GeSiN2O (space group Cm); MACE-MPA-0 (machine-learned potential); volume: 13 Å³ per atom
PtSn₄ (space group #68), -1.2% biaxial strain in the (001) plane; PET-MAD-S 1.6 (machine-learned potential); volume: 24 Å³ per atom [experimental value: unstrained PtSn4 (Ccce): volume = 23.39 Å³/atom (diffraction)]
cubic SrRuO₃; SevenNet-0 (machine-learned potential); volume: 13 Å³ per atom [experimental value: SrRuO3 (Pnma): volume = 12.08 Å³/atom (diffraction)]
Li3Mn3SbO8 (space group C2/m); MACE-MPA-0 (machine-learned potential); volume: 11 Å³ per atom
AgCuCoSn (space group #216), at 2.5 GPa; PBEsol; volume: 14 Å³ per atom
CoPtMnNi (space group #99); PBE; volume: 13 Å³ per atom
NbMoN2 (space group P-3m1), at 15 GPa; PET-OMAD-S (machine-learned potential); volume: 10 Å³ per atom
Ca₂SnPBr₃ (space group #123), -0.75% uniaxial strain along [100]; r2SCAN; volume: 29 Å³ per atom
B2 YRh (space group #221), -0.75% uniaxial strain along [001]; PET-OMAD-S (machine-learned potential); volume: 19 Å³ per atom [experimental value: unstrained YRh (Pm-3m): volume = 19.77 Å³/atom (diffraction)]
Pb₈C₅Ge₃ (space group #6), at 10 GPa; MACE-MPA-0 (machine-learned potential); volume: 19 Å³ per atom
Mn₃Pd₂BiSb (space group #227); PBE; volume: 19 Å³ per atom
LaYAl₂O₆ (space group #123); RPBE; volume: 11 Å³ per atom